DFT results

Compound, Symmetry, System, Method, Remark, Result, lab value
SrLaZn2Si2, C2/m, -, DFT-r2SCAN, -, heat of formation -0.61 eV/atom, -
beta-Po, -, -, DFT-PBEsol, -, atomic volume 35.8 Å^3/atom, volume 36.61 Å³/atom (diffraction)
Pb4Sr2O4BrCl3, P1, -1% biaxial strain parallel to (001), r2SCAN+rVV10, -, atomic volume 23.9 Å^3/atom, -
W13Ta3, Amm2, uniaxial strain ∥ [010]: +1%, DFT-PBEsol, -, density of states N(E) averaged over approximately EF ± 0.4 eV 0.408 states/eV per atom; strain energy 1.623 meV/atom; uniaxial stress σ (positive in tension) 3.362 GPa, -
GeS2, P42/nmc, -, rVV10, -, atomic volume 22.7 Å^3/atom, GeS2 (I-42d): volume 22.88 Å³/atom (diffraction)
NbHf2C2N, Imm2, -, PET-MAD-S 1.6 (machine-learned potential), without LO-TO splitting, maximum zone-center phonon frequency (no LO-TO splitting) 626 1/cm, -
Sc5Ga3N8, Cmm2, -, GLLB-SC, -, "calculated direct gap Eg,dir 2.712 eV", -
PtNi2In, I-4m2, -, DFT (LDA), -, density of states N(E) averaged over approximately EF ± 0.2 eV 1.292 states/eV per atom; average Fermi velocity 2.287 10⁵ m/s, -
HfSnS4, P-3m1, on the lattice of HfTiS4, HSE06+D3(BJ), doubtful, direction-averaged hole mass mh (harmonic mean) 1.836 mₑ, -
Mo2Nb2SeTe7, P3m1, -, DFT-HSE06, -, calculated bandgap 0.00 eV, -
C5H8BrIN2OTe, P-1, -, SevenNet-l3i5+D3(BJ) (machine-learned potential), without LO-TO splitting, maximum zone-center phonon frequency (no LO-TO splitting) 3287 1/cm, -
Cd5Mg2STe6, Cm, uniaxial strain ∥ [010]: +2%, DFT-r2SCAN, -, calculated bandgap 1.43 eV, -
Si4Se5S, C2/m, -, DFT (LDA), doubtful: it includes the strain energy of another functional's geometry, heat of formation -0.25 eV/atom, -
CdNi3, I4/mmm, -, SCAN, doubtful: it includes the strain energy of another functional's geometry, heat of formation 0.17 eV/atom, -
RuTl4O4, C2/m, -, DFT-HSE06, -, maximum spin magnetic moment on a single atom 1.599 Bohr magnetons, -
Sn4SSe2Te, R3m, -, DFT-r2SCAN, -, calculated density 5.804 g/cc; mean nearest-neighbour distance 2.899 angstrom; lattice parameter along the a axis 4.267 angstrom, -